Simulation summary

| crystal | space group | system | theory | remark | result | observed |
|---|---|---|---|---|---|---|
| ordered Mg₀.₁₂₅Cd₀.₈₇₅S₀.₁₂₅Se₀.₈₇₅ | P3m1 | -1.5% biaxial strain in the (0001) plane, other dimensions held | r2SCAN meta-GGA | without LO-TO splitting | highest-frequency Γ mode without LO–TO splitting 317 cm-1 | - |
| Gd3ScS | Pm-3m | - | r2SCAN meta-GGA | - | elastic stiffness constant C44 25.22 GPa; largest atomic spin magnetic moment 7.302 μB; Poisson's ratio from the Hill-averaged bulk and shear moduli 0.246; polycrystalline longitudinal sound velocity 4.099 km/s; polycrystalline shear wave velocity 2.378 km/s; Debye characteristic temperature from elastic data 251.4 K | - |
| Sr2K2NiO2Te2 | I4/mmm | - | r2SCAN meta-GGA | not the ground state; without LO-TO splitting | highest-frequency Γ mode without LO–TO splitting 336 cm-1 | - |
| NaSbTe2 | R-3m | - | HSE06 hybrid DFT | - | theoretical bandgap 1.13 eV | NaSbTe2 (alloy, Fm-3m): band gap = 0.47 eV |